Simulation summary

monoclinic Ta₈Nb₂Pt in C2/m, #12 by DFT (r2SCAN) -> density ρ 15.58 g/cm³, mean NN distance 2.833 angstrom, unit-cell edge length a 16.61 angstrom, b-axis lattice constant 3.329 angstrom, c-axis lattice parameter 7.303 angstrom, interaxial angle β in the conventional cell 105.2 °
rhombohedral Ag₂TeI₆ in R3̄, #148 by HSE06+D3 -> density ρ 5.553 g/cm³, mean NN distance 2.947 angstrom, unit-cell edge length a 7.445 angstrom, c-axis lattice parameter 20.65 angstrom, mean distance between the silver site and the 6 closest atoms 3.071 angstrom
monoclinic LaYO₃ (lanthanum yttriate) in P2/c, #13 by DFT (PBEsol) -> density ρ 6.284 g/cm³, mean NN distance 2.277 angstrom, unit-cell edge length a 5.891 angstrom, b-axis lattice constant 7.521 angstrom, c-axis lattice parameter 6.581 angstrom, interaxial angle β in the conventional cell 90.95 °
monoclinic Mg₂SnSi₂O₈ in C2/m, #12 by hybrid DFT (HSE06) -> density ρ 4.455 g/cm³, mean NN distance 1.852 angstrom, unit-cell edge length a 10.24 angstrom, b-axis lattice constant 5.504 angstrom, c-axis lattice parameter 4.984 angstrom, interaxial angle β in the conventional cell 111.2 °
trigonal Ti₆N₆TeS₂ in P3̄1m, #162 by DFT (PBEsol) -> density ρ 4.959 g/cm³, mean NN distance 2.122 angstrom, unit-cell edge length a 5.864 angstrom, c-axis lattice parameter 6.330 angstrom, mean distance between the titanium site and the 4 closest atoms 1.995 angstrom
trigonal MgTlO₆Br in P3̄1c, #163 by DFT (r2SCAN) -> density ρ 6.487 g/cm³, mean NN distance 1.878 angstrom, unit-cell edge length a 5.100 angstrom, c-axis lattice parameter 9.197 angstrom
Li4HfS4 in I-42m by DFT (PBEsol) -> density ρ 2.907 g/cm³, mean NN distance 2.413 angstrom, unit-cell edge length a 5.961 angstrom, c-axis lattice parameter 10.76 angstrom, mean distance between the hafnium site and the 4 closest atoms 2.351 angstrom
hexagonal RbTlSc₂S₄ in P6̄m2, #187 by hybrid DFT (HSE06) -> density ρ 4.433 g/cm³, mean NN distance 2.767 angstrom, unit-cell edge length a 3.820 angstrom, c-axis lattice parameter 15.05 angstrom, mean distance between the thallium site and the 6 closest atoms 3.206 angstrom
monoclinic Rb₂Li₂RhO₄ in C2/m, #12 by DFT (PBEsol) -> density ρ 5.148 g/cm³, mean NN distance 2.088 angstrom, unit-cell edge length a 11.88 angstrom, b-axis lattice constant 3.285 angstrom, c-axis lattice parameter 6.104 angstrom, interaxial angle β in the conventional cell 107.8 °
tetragonal ZrIr₈ in I4/mmm, #139 by DFT (r2SCAN) -> density ρ 20.16 g/cm³, mean NN distance 2.731 angstrom, unit-cell edge length a 8.293 angstrom, c-axis lattice parameter 3.902 angstrom, mean distance between the zirconium site and the 12 closest atoms 2.782 angstrom
NiPdIn2 in Pmm2 by DFT (r2SCAN) -> density ρ 10.04 g/cm³, mean NN distance 2.725 angstrom, unit-cell edge length a 3.214 angstrom, b-axis lattice constant 4.518 angstrom, c-axis lattice parameter 13.49 angstrom
tetragonal Ti₈Fe₆IrPt in I4/mmm, #139 by DFT (r2SCAN) -> density ρ 8.613 g/cm³, mean NN distance 2.558 angstrom, unit-cell edge length a 4.152 angstrom, c-axis lattice parameter 24.72 angstrom, mean distance between the platinum site and the 14 closest atoms 2.855 angstrom
hexagonal CsPbSiO₃F in P6̄m2, #187 by hybrid DFT (HSE06) -> density ρ 5.029 g/cm³, mean NN distance 2.024 angstrom, unit-cell edge length a 5.832 angstrom, c-axis lattice parameter 4.879 angstrom, mean distance between the silicon site and the 3 closest atoms 1.564 angstrom
tetragonal CsLaSi₂O₆ in P4/mmm, #123 by DFT (r2SCAN) -> density ρ 6.490 g/cm³, mean NN distance 2.029 angstrom, unit-cell edge length a 3.834 angstrom, c-axis lattice parameter 7.380 angstrom, mean distance between the silicon site and the 6 closest atoms 1.901 angstrom
rhombohedral BGa₃Al₃Sb₇ in R3m, #160 by DFT (r2SCAN) -> density ρ 4.939 g/cm³, mean NN distance 2.584 angstrom, unit-cell edge length a 4.274 angstrom, c-axis lattice parameter 73.52 angstrom, mean distance between the boron site and the 4 closest atoms 2.492 angstrom
rhombohedral Rh₃Te₂ in R32, #155 by DFT (r2SCAN) -> density ρ 9.342 g/cm³, mean NN distance 2.580 angstrom, unit-cell edge length a 6.570 angstrom, c-axis lattice parameter 8.043 angstrom, mean distance between the rhodium site and the 8 closest atoms 2.731 angstrom
C2H6S2 in P212121 by r²SCAN+D3(BJ) -> density ρ 1.398 g/cm³, mean NN distance 1.192 angstrom, unit-cell edge length a 5.403 angstrom, b-axis lattice constant 7.101 angstrom, c-axis lattice parameter 11.66 angstrom, mean radius of the first coordination shell around the sulfur site 1.345 angstrom
tetragonal Nb₄C₅ in I4/m, #87 by DFT (r2SCAN) -> density ρ 6.541 g/cm³, mean NN distance 2.153 angstrom, unit-cell edge length a 7.066 angstrom, c-axis lattice parameter 4.390 angstrom, mean radius of the first coordination shell around the carbon site 2.211 angstrom
Au4Ga3Bi3 in P3m1 by DFT (r2SCAN) -> density ρ 11.48 g/cm³, mean NN distance 2.733 angstrom, unit-cell edge length a 4.454 angstrom, c-axis lattice parameter 13.68 angstrom, mean radius of the first coordination shell around the bismuth site 3.148 angstrom
monoclinic Sc₆Sb₄SeS in C2, #5 by DFT (r2SCAN) -> density ρ 5.131 g/cm³, mean NN distance 2.792 angstrom, unit-cell edge length a 7.036 angstrom, b-axis lattice constant 12.12 angstrom, c-axis lattice parameter 6.978 angstrom, interaxial angle β in the conventional cell 109.3 °
monoclinic Ru₂O₃ (ruthenium sesquioxide) in C2/m, #12 by DFT (r2SCAN) -> density ρ 7.721 g/cm³, mean NN distance 1.971 angstrom, unit-cell edge length a 10.40 angstrom, b-axis lattice constant 3.118 angstrom, c-axis lattice parameter 6.805 angstrom, interaxial angle β in the conventional cell 102.8 °
monoclinic CoSnBiSb in Pm, #6 by DFT (PBEsol) -> density ρ 7.282 g/cm³, mean NN distance 2.567 angstrom, unit-cell edge length a 7.368 angstrom, b-axis lattice constant 4.270 angstrom, c-axis lattice parameter 7.371 angstrom, interaxial angle β in the conventional cell 90.71 °
monoclinic AsO₂ (arsenic dioxide) in C2/m, #12 by HSE06+D3 -> density ρ 4.601 g/cm³, mean NN distance 1.685 angstrom, unit-cell edge length a 11.50 angstrom, b-axis lattice constant 3.149 angstrom, c-axis lattice parameter 9.840 angstrom, interaxial angle β in the conventional cell 120.0 °
monoclinic V₂NiAs in P2₁/m, #11 by DFT (r2SCAN) -> density ρ 7.424 g/cm³, mean NN distance 2.367 angstrom, unit-cell edge length a 5.067 angstrom, b-axis lattice constant 3.504 angstrom, c-axis lattice parameter 6.225 angstrom, interaxial angle β in the conventional cell 107.6 °
cubic Ni₃Sn in Fm3̄m, #225 by DFT (r2SCAN) -> density ρ 9.680 g/cm³, mean NN distance 2.542 angstrom, unit-cell edge length a 5.870 angstrom, mean distance between the nickel site and the 8 closest atoms 2.542 angstrom [measured: a = 5.98 Å (diffraction)]
monoclinic HfNiGe in P2₁/m, #11 by DFT (r2SCAN) -> density ρ 11.40 g/cm³, mean NN distance 2.515 angstrom, unit-cell edge length a 6.401 angstrom, b-axis lattice constant 3.865 angstrom, c-axis lattice parameter 10.95 angstrom, interaxial angle β in the conventional cell 90.07 °
cubic Nb₆CoPt in Pm3̄, #200 by DFT (r2SCAN) -> density ρ 10.02 g/cm³, mean NN distance 2.620 angstrom, unit-cell edge length a 5.124 angstrom, mean distance between the platinum site and the 12 closest atoms 2.870 angstrom
orthorhombic KLaHf₂O₆ in Amm2, #38, relaxed from the Cm phase by DFT (r2SCAN) -> density ρ 7.629 g/cm³, mean NN distance 2.187 angstrom, unit-cell edge length a 8.237 angstrom, b-axis lattice constant 5.768 angstrom, c-axis lattice parameter 5.782 angstrom, shortest Hf–X distance (X any atom) 2.031 angstrom
tetragonal AlAsS₄ in I4̄, #82 by DFT (PBEsol) -> density ρ 2.731 g/cm³, mean NN distance 2.203 angstrom, unit-cell edge length a 5.618 angstrom, c-axis lattice parameter 8.868 angstrom, mean distance between the aluminum site and the 4 closest atoms 2.268 angstrom
monoclinic WSnTe₄ in Cm, #8 by r²SCAN+rVV10 -> density ρ 7.810 g/cm³, mean NN distance 2.769 angstrom, unit-cell edge length a 13.16 angstrom, b-axis lattice constant 3.694 angstrom, c-axis lattice parameter 7.267 angstrom, interaxial angle β in the conventional cell 101.9 °
PbCdTe2 in P-4m2 by DFT (PBEsol) -> density ρ 5.988 g/cm³, mean NN distance 2.932 angstrom, unit-cell edge length a 4.709 angstrom, c-axis lattice parameter 14.38 angstrom, mean distance between the lead site and the 4 closest atoms 3.105 angstrom
Sc10Sb3As5Te2 in Amm2 by DFT (r2SCAN) -> density ρ 5.185 g/cm³, mean NN distance 2.734 angstrom, unit-cell edge length a 5.705 angstrom, b-axis lattice constant 5.705 angstrom, c-axis lattice parameter 28.42 angstrom, mean distance between the arsenic site and the 6 closest atoms 2.805 angstrom